{"compound": "Sb2S3", "space_group": "#166", "method": "GW (G0W0@PBE)", "calculated band gap [eV]": 0.40, "experiment": "Sb2S3 (Pnma): band gap = 1.78 eV (298 K, direct)"}
{"compound": "ScLaBiFeO6", "space_group": "#146", "system": "-1.5% [0001] uniaxial strain", "method": "r2SCAN", "remark": "not the ground state", "calculated band gap [eV]": 1.84}
{"compound": "NaZnHBr2", "space_group": "#47", "system": "at 5 GPa", "method": "HSE06@PBE", "calculated band gap [eV]": 2.57}
{"compound": "cubic CsGeCl3", "method": "HSE06@PBE", "calculated band gap [eV]": 1.70}
{"compound": "SnTiI8", "space_group": "#3", "method": "HSE06", "calculated band gap [eV]": 1.15}
{"compound": "InGa2AlSb4", "space_group": "Pmm2", "system": "at 6 GPa", "method": "GW (G0W0@PBE)", "calculated band gap [eV]": 1.14}
{"compound": "Sc5N4P", "space_group": "#166", "system": "(11-20)-plane biaxial strain: +4.5%", "method": "PBE", "calculated band gap [eV]": 0.00}
{"compound": "Hf5ZrCN5", "space_group": "#8", "method": "PBE", "calculated band gap [eV]": 0.00}
{"compound": "Y2PTe2S", "space_group": "#164", "method": "LDA", "calculated band gap [eV]": 0.00}
{"compound": "GeCO4", "space_group": "#5", "system": "at 5 GPa", "method": "LDA", "remark": "doubtful: it relaxed to a cell whose proportions differ from the given one's by over 8%", "calculated band gap [eV]": 3.83}
{"compound": "SnSiO4", "space_group": "#65", "system": "(100)-plane biaxial strain: -4.5%", "method": "PBE+D3", "calculated band gap [eV]": 2.86}
{"compound": "GaAlO3", "space_group": "#148", "method": "HSE06@PBE", "calculated band gap [eV]": 5.87, "experiment": "GaAlO3 (alloy, R-3c): band gap = 6.45 eV (film, XPS energy-loss onset)"}
{"compound": "YGe2SbTe5", "space_group": "P3m1", "method": "rev-vdW-DF2", "calculated band gap [eV]": 0.50}
{"compound": "Ca2NbSnO6", "space_group": "Pmm2", "method": "PBE", "calculated band gap [eV]": 0.00}
{"compound": "CuBiO2", "space_group": "P4mm", "method": "optB88-vdW", "calculated band gap [eV]": 0.00}
{"compound": "MgZnO2", "space_group": "#156", "system": "at 4 GPa", "method": "r2SCAN", "calculated band gap [eV]": 2.38, "experiment": "MgZnO2 (alloy, P63mc): band gap = 4.5 eV (film)"}
{"compound": "Pb2HfTiO6", "space_group": "I4mm", "system": "at 2.5 GPa", "method": "HSE03", "calculated band gap [eV]": 3.24}
{"compound": "pyrite-type SnO2", "space_group": "#205", "method": "HSE06@PBE", "calculated band gap [eV]": 1.94, "experiment": "SnO2 (P42/mnm): band gap = 3.5 eV (approximate)"}
{"compound": "PtRhCu2", "space_group": "#160", "system": "cell parameters taken from PtNiCu2", "method": "PBE", "calculated band gap [eV]": 0.00}
{"compound": "GeS2", "space_group": "Pa-3", "method": "optB88-vdW", "calculated band gap [eV]": 0.00, "experiment": "GeS2 (phase not stated): band gap = 3.4 eV"}
{"compound": "LiScCoH5", "space_group": "P4/nmm", "system": "+1.5% biaxial strain in the (001) plane", "method": "HSE06", "remark": "doubtful: the step to a band edge, which was taken from another method's bands, may not hold here", "calculated band gap [eV]": 1.25}
{"compound": "MgTiNi2Bi2", "space_group": "R3m", "method": "SCAN", "remark": "doubtful: the gap is so narrow that the bands may be crossed or inverted", "calculated band gap [eV]": 0.13}
{"compound": "ZrSi2C3", "space_group": "#156", "method": "PBEsol", "remark": "doubtful: the gap is so narrow that the bands may be crossed or inverted", "calculated band gap [eV]": 0.04}
{"compound": "Zr2Mo2Si3Ge", "space_group": "#6", "system": "cell parameters taken from Zr2Ta2Si3Ge", "method": "PBE", "calculated band gap [eV]": 0.00}
{"compound": "Li2ClBr", "space_group": "#156", "method": "PBE", "calculated band gap [eV]": 5.21}
{"compound": "CaPbF4", "space_group": "#123", "method": "HSE06@PBE", "calculated band gap [eV]": 5.88}
{"compound": "MgZnGa4O8", "space_group": "#216", "method": "PBE0@PBE", "calculated band gap [eV]": 5.36, "experiment": "MgZnGa4O8 (alloy, Fd-3m): band gap = 4.75 eV (optical absorption)"}
{"compound": "laitakarite (Bi4Se3)", "system": "(11-20)-plane biaxial strain: +1%", "method": "PBE+D3(BJ)", "calculated band gap [eV]": 0.00}
{"compound": "Sr2PbSnO6", "space_group": "#87", "system": "at 6 GPa", "method": "LDA", "calculated band gap [eV]": 1.13}
{"compound": "In2GaSbAs2", "space_group": "#156", "system": "-1.6% [0001] uniaxial strain", "method": "PBE", "calculated band gap [eV]": 0.00}
{"compound": "HfSiO4", "space_group": "#65", "system": "-0.75% [001] uniaxial strain", "method": "HSE06@PBE", "calculated band gap [eV]": 3.68, "experiment": "unstrained HfSiO4 (amorphous): band gap = 6.0 eV"}
{"compound": "α-LiAlO2", "space_group": "R-3m", "system": "+1.6% uniaxial strain along [1-100]", "method": "HSE06@PBE", "calculated band gap [eV]": 7.76}